Calculated properties

ZnTiO3 (space group Pna21); r2SCAN meta-GGA (remark: without LO-TO splitting); highest phonon wavenumber at q = 0 (without LO–TO splitting) 777 cm-1
F6InY (space group P4/mmm, tetragonal), (110) plane strained biaxially by -0.75%; r2SCAN meta-GGA; strain perpendicular to the (110) plane 0.686 %
TiTa2C2Si (space group P-3m1); DFT (PBE); calculated bandgap 0.00 eV
MoW (space group Cmme, orthorhombic), (010) plane strained biaxially by +1%; MACE-MPA-0 (machine-learned potential); average volume per atom 16.0 A^3/atom
anatase-type O2Sn, (001) plane strained biaxially by -1.2%; revPBE+D3(BJ); directionally averaged hole effective mass (harmonic mean) 4.590 m₀; elastic strain energy 2.857 meV/atom; average in-plane stress (tensile positive) -2.748 GPa
AsBGaN (space group P-6m2, hexagonal); r²SCAN+D3(BJ); mass per unit volume 4.019 g cm⁻³; average nearest-neighbour interatomic distance 1.886 angstrom; unit-cell edge length a 3.267 angstrom; length of lattice vector c 7.574 angstrom; mean As-site bond distance (CN = 3) 1.886 angstrom
Ca2Co2O5 (space group Pbam, orthorhombic); DFT-LDA; magnetic moment 0.48 μ_B/atom
AuCoGeSi (space group Pmn2_1, orthorhombic), (010) plane strained biaxially by -2.4%; DFT (PBEsol); average volume per atom 14.3 A^3/atom
CGeSn2 (space group Pm, monoclinic), under 12 GPa pressure; optB88-vdW; electronic DOS in a window of about ±0.2 eV centered on the Fermi energy 0.380 states/eV per atom
BaCoFeAs2 (space group I-4m2); DFT (PBEsol); unit-cell edge length a 3.864 angstrom; length of lattice vector c 12.70 angstrom; mass per unit volume 7.040 g cm⁻³; average nearest-neighbour interatomic distance 2.509 angstrom; shortest Ba–neighbor distance in the first coordination shell 3.343 angstrom; longest Ba–neighbour distance in the first coordination sphere 3.864 angstrom
Ti2GeSi3 (space group P2/c); rSCAN; electronic DOS in a window of about ±0.4 eV centered on the Fermi energy 0.345 states/eV per atom
AlAsIn5P5 (space group P3m1, trigonal), +1.6% uniaxial deformation along [1-100]; r2SCAN meta-GGA; average volume per atom 25.5 A^3/atom
AsGa2N (space group P3m1, trigonal), fixed Ga2NP cell; DFT (PBE); electronic DOS in a window of about ±0.2 eV centered on the Fermi energy 0.118 states/eV per atom
ScGa3O6 (space group Cm); PET-OMat-S+D3(BJ) (machine-learned potential); average volume per atom 11.4 A^3/atom
SnGe3Si2N8 (space group Pm), -0.8% biaxial strain in the (001) plane; DFT (PBEsol); calculated bandgap 2.18 eV
Al2La3O9Ti (space group P4/mmm, tetragonal), +2% uniaxial deformation along [110]; vdW-DF; electronic DOS in a window of about ±0.4 eV centered on the Fermi energy 0.210 states/eV per atom; degree of spin polarisation around EF 35.54 %; maximum site-projected spin moment 0.476 μ_B
Fe2O3Pb (space group P2_1/m, monoclinic); PBE+U; maximum site-projected spin moment 3.700 μ_B
HfO4Si (space group P-4m2, tetragonal); MACE-MPA-0 (machine-learned potential); lowest Γ-point phonon frequency excluding acoustic modes (imaginary reported as negative) 99.10 cm-1
bulk Janus 3R-MoSSe; HSE06@PBE; calculated minimum direct band gap 2.209 eV
Ba3ZrTi2O9 (space group Amm2); PET-MAD-S 1.6+D3(BJ) (machine-learned potential); average volume per atom 13.6 A^3/atom
Zr3Cu2Zn (space group Fd-3m); DFT-LDA; electronic DOS in a window of about ±0.4 eV centered on the Fermi energy 0.995 states/eV per atom
CdMgO6Sn2 (space group R3, rhombohedral), (11-20) plane strained biaxially by +2.4%; DFT (PBE); electron effective mass m* 0.21 m₀
Al2F9Ga (space group P4/mmm, tetragonal), -1.5% uniaxial deformation along [110]; DFT (PBEsol); mean lateral strain ε_lat 0.499 %
B4 MgO, (10-10) plane strained biaxially by -2%; DFT (PBE); low-frequency dielectric constant 6.0 [expt.: unstrained MgO (periclase, Fm-3m): static permittivity = 9.7 (at 1 MHz)]
PbSe3Zn2 (space group Immm, orthorhombic); MACE-MPA-0 (machine-learned potential); lowest Γ-point phonon frequency excluding acoustic modes (imaginary reported as negative) -113.9 cm-1
Cd2SeTe (space group P-4m2); DFT (PBE) (remark: doubtful: it includes the strain energy of another functional's geometry); structural energy difference relative to the R3m form -3.45 meV/atom
rock-salt OZn (space group Fm-3m, cubic), (110) plane strained biaxially by -2%; GW (G0W0 from PBE); calculated bandgap 1.92 eV [expt.: unstrained OZn (phase not stated): band gap = 3.2 eV (probably optical gap)]
CGe (space group Pmma, orthorhombic); rev-vdW-DF2; calculated bandgap 0.00 eV
InNaSe (space group P4/mmm, tetragonal); DFT (PBE) (remark: doubtful); electronic DOS in a window of about ±0.2 eV centered on the Fermi energy 0.338 states/eV per atom
Ga4Ni (space group I4/mmm, tetragonal); DFT (PBEsol); electronic DOS in a window of about ±0.4 eV centered on the Fermi energy 0.419 states/eV per atom
Al2As5Ga5P2 (space group R3m, rhombohedral); MACE-MPA-0 (machine-learned potential); compression modulus 76 GPa
face-centered cubic Au, +1.6% uniaxial deformation along [001]; PET-OMat-S (machine-learned potential); average volume per atom 17.9 A^3/atom [expt.: unstrained Au (Fm-3m): volume = 16.96 Å³/atom (diffraction)]